First-principles data

InSnSb [P3m1] by DFT (r2SCAN) -> a 4.289 angstrom, c 5.511 angstrom, mass density 6.719 g/cm3, average distance from each atom to its closest neighbor 3.020 angstrom, average distance between Sn and its 6 nearest neighbours 3.078 angstrom
KBrCl₂ [R3̄m] by HISS -> calculated direct gap E_g,dir 4.666 eV, hole effective mass m_h* harmonically averaged over directions 1.929 m0, single-crystal elastic constant C11 13.81 GPa, single-crystal elastic constant C12 13.05 GPa, single-crystal elastic constant C13 7.25 GPa, single-crystal elastic constant C33 27.72 GPa
half-Heusler YPdSb by DFT-PBEsol -> formation enthalpy -1.16 eV per atom
LaSbAs [P6̄m2] by DFT-PBEsol -> mean density of states in a window of roughly ±0.2 eV centred on E_F 0.645 states/eV per atom, intraband plasma frequency ω_p (isotropic average) 5.853 eV, free-carrier plasma energy in the ab plane 6.448 eV, c-axis Drude plasma frequency 4.430 eV, direction-averaged resistivity scaling figure of merit (ρ_0λ) 11.33 10⁻¹⁶ Ω m², in-plane ρ_0 × λ (⊥ c) 9.904 10⁻¹⁶ Ω m²
Ta3Mo5 [Im-3m], on the lattice of V3Mo5 by DFT (r2SCAN) -> ρ(300 K) 3.2 uOhm cm
LiSiNO [Pmmn] by DFT (r2SCAN) (remark: without LO-TO splitting) -> ω_max(Γ) 861 cm-1
zincblende gallium(III) nitride [F4̄3m] by DFT-PBEsol -> Voigt-Reuss-Hill Poisson ratio ν_VRH 0.262, polycrystalline longitudinal elastic wave velocity v_l 7.343 km/s, speed of sound (shear waves, polycrystal) 4.170 km/s, θ_D^el 613.9 K [expt.: GaN (P63mc): Poisson's ratio 0.18 (single crystal, 298 K), longitudinal speed of sound 7.8 km/s (from the single-crystal elastic constants), transverse speed of sound 4.44 km/s (from the single-crystal elastic constants), Debye temperature 600 K (298 K)]
wurtzite cadmium(II) sulfide [P6₃mc], under uniaxial strain of +1% in the [0001] direction by DFT (LDA) -> atomic volume 24.5 Å3/atom [expt.: unstrained CdS (P63mc): volume 25.12 Å³/atom (diffraction)]
Ca₂Co₃Au [R3̄m] by v2-sregTM -> mean density of states in a window of roughly ±0.2 eV centred on E_F 0.630 states/eV per atom, spin polarization P close to the Fermi level -49.70 %, largest local spin magnetic moment μ_spin 1.487 Bohr magnetons
Cd₂Si [Fm3̄m] by DFT (r2SCAN) -> mass density 6.344 g/cm3, average distance from each atom to its closest neighbor 2.781 angstrom, a 6.421 angstrom, Cd-site bond length averaged over the 4 nearest neighbours 2.781 angstrom
HgPtCl₆ [C2/m], ε = +3% along [001], all other strain components zero by r2SCAN+D3(BJ) (remark: without LO-TO splitting) -> ω_max(Γ) 332 cm-1
YScC [P2/m] by HISS+SOC -> mean density of states in a window of roughly ±0.2 eV centred on E_F 0.309 states/eV per atom
TiNiGe [Pnma], +0.75% equibiaxial strain in (001) by rev-vdW-DF2 -> atomic volume 14.1 Å3/atom
InAlO3 [R3c] by DFT (r2SCAN) -> atomic volume 10.2 Å3/atom
BiAlF₆ [R3̄], at 4 gigapascals by hybrid DFT (HSE06) -> calculated direct gap E_g,dir 7.063 eV
zinc silicate-III [Pnma] by r2SCAN+D4 -> calculated direct gap E_g,dir 3.405 eV [expt.: Zn2SiO4 (willemite, R-3): band gap 5.4 eV]
Na₂LiTaO₄ [Cm] by BLYP (remark: doubtful) -> hole effective mass m_h* harmonically averaged over directions 1.845 m0
CdSnAsSb [I2₁2₁2₁] by DFT (r2SCAN) -> atomic volume 31.6 Å3/atom
Y6InBiC2 [Fm-3m] by hybrid DFT (HSE06) -> formation enthalpy -0.73 eV per atom
MoVW2 [F-43m] by DFT-PBEsol -> ρ(300 K) 4.2 uOhm cm
CaCdMgSi₂ [I4̄m2] by hybrid DFT (HSE06) -> min. optical phonon freq. at Γ (imag. as negative) 65.86 cm-1
Sr₂PtH₄ [I4/mmm], +1% equibiaxial strain in (001) by DFT-PBEsol -> atomic volume 14.3 Å3/atom
FePSe [Pmn2₁] by HISS (remark: doubtful: it relaxed to a cell whose proportions differ from the given one's by over 8%) -> net magnetic moment μ 0.33 Bohr magnetons per atom
Cu₂SiTe₃ [Cmc2₁] by DFT (r2SCAN) -> effective mass of electrons 0.37 m0